{"formula": "SnSi2Ge3", "sg": "P3m1", "case": "(11-20) surface, 8.1 Å film, hydrogen-capped", "xc": "PET-OMat-S (machine-learned potential)", "surface energy γ relative to the bulk crystal and gas-phase H2 [J m⁻²]": 0.128}
{"formula": "Al2NP", "sg": "P3m1, trigonal", "case": "neutral P monovacancy (V_P), biaxially strained by -2% in the (0001) plane (ordered-cell indices), supercell of 36 atoms", "xc": "DFT (PBEsol)", "average outward breathing displacement of the defect's nearest neighbours [Å]": -0.215, "maximum atomic displacement in the host lattice [Å]": 0.332}
{"formula": "NbIrSi", "sg": "Pnma", "experiment": "volume 14.76 Å³/atom (diffraction)", "xc": "DFT (PBEsol)", "mean atomic volume [Å³ per atom]": 14.6}
{"formula": "(11-20) ordered PbS0.5Se0.5 surface", "sg": "R-3m, rhombohedral", "case": "6.5 Å thin film", "xc": "DFT (PBE)", "γ_surf [J m⁻²]": 0.52}
{"formula": "Si5C3", "sg": "P1", "case": "neutral Si vacancy (next to 4 C), 32-atom cell", "xc": "DFT (PBEsol)", "remark": "doubtful: it relaxed to a cell whose proportions differ from the given one's by over 8%", "electronic density of states near the Fermi level (within about 0.4 eV) [states/eV per atom]": 0.107}
{"formula": "Zn2NCl", "sg": "R3m, rhombohedral", "case": "two-dimensional crystal, 2-layer", "xc": "optB88-vdW", "remark": "doubtful", "E_vac − EF [eV]": 3.97}
{"formula": "Zr2Sn2S3Se5", "sg": "P1, triclinic", "case": "neutral S-on-Se antisite defect (S_Se) (site 1 of 5), 24 atoms per supercell, pure elements as reference", "xc": "PET-MAD-S 1.6+D3(BJ) (machine-learned potential)", "formation energy E_f [eV]": -0.25}
{"formula": "(11-20) Hg4ZnSeTe4 surface", "sg": "R3m, rhombohedral", "case": "9.0 Å thin film", "xc": "DFT (PBEsol)", "⟨dNN⟩ [Å]": 2.666, "film thickness measured between the outermost atomic centers [Å]": 7.554, "shortest interatomic distance [Å]": 2.583}
{"formula": "Hf2Zr2SnS10", "sg": "P-3m1, trigonal", "case": "neutral Li interstitial (Li_i), 45 atoms per supercell, pure elements as reference", "xc": "DFT-LDA", "remark": "doubtful: it includes the strain energy of another functional's geometry", "formation energy E_f [eV]": -1.84}
{"formula": "(11-20) ordered CdS0.8Te0.2 surface", "sg": "R3m, rhombohedral", "case": "8.4 Å thin film", "xc": "DFT (PBEsol)", "E_vac − E_CBM [eV]": 4.25}
{"formula": "Tl2BiAsCl8", "sg": "Immm", "xc": "AM05", "mh* (harmonic average over directions) [m_0]": 0.580}
{"formula": "HfTaN2", "sg": "P-6m2", "case": "(11-20) surface, 4.6 Å film", "xc": "DFT (PBE)", "γ_surf [J m⁻²]": 2.31}